Computed values

Calculations on AlGa2In2P4Sb (Pm, monoclinic) with MS0 (remark: doubtful: it includes the strain energy of another functional's geometry) yield an E_f of -0.31 eV atom⁻¹.
With SevenNet-0 (machine-learned potential), we obtain for Al4C4Ta7Zr (Cm, monoclinic) an E_f of -0.59 eV atom⁻¹.
Calculations on CdCl2Sb2Te4Zn (C2/m, monoclinic) with r2SCAN+SOC (remark: doubtful: it includes the strain energy of another functional's geometry) yield an E_f of -0.45 eV atom⁻¹.
With DFT-PBEsol, we obtain for BaCo2Rh2Sn4Sr (Imma, orthorhombic) an E_f of -0.40 eV atom⁻¹.
Calculations on CoGeNi (P-62m, hexagonal) with r2SCAN+rVV10 (remark: doubtful: it includes the strain energy of another functional's geometry) yield an E_f of -0.05 eV atom⁻¹.
With SG4, we obtain for AgTi2 (I4/mmm, tetragonal) (remark: doubtful: it includes the strain energy of another functional's geometry) an E_f of -0.07 eV atom⁻¹. In the lab, it shows a formation enthalpy of -6.901 kJ/mol (powder, direct synthesis calorimetry).
Calculations on AsBiLa4SbTe (P-1, triclinic) with DFT (r2SCAN) yield an E_f of -1.66 eV atom⁻¹.
Calculations on B3Fe2Ru (R32, rhombohedral) with DFT (r2SCAN) yield an E_f of -0.04 eV atom⁻¹.
Calculations on FrK2F3 (P-3m1) with DFT (r2SCAN) yield an E_f of -2.84 eV atom⁻¹.
Calculations on FeIr2W (I4/mmm, tetragonal) with PET-OMat-S (machine-learned potential) yield an E_f of -0.22 eV atom⁻¹.
With PET-OMat-S (machine-learned potential), we obtain for MgPt2In (I4/mmm) an E_f of -0.67 eV atom⁻¹.
Calculations on a sheet of Ta2CrSe6 (C2/m) (1 layer) with r2SCAN+rVV10 (remark: doubtful: it includes the strain energy of another functional's geometry) yield an E_f of -0.78 eV atom⁻¹.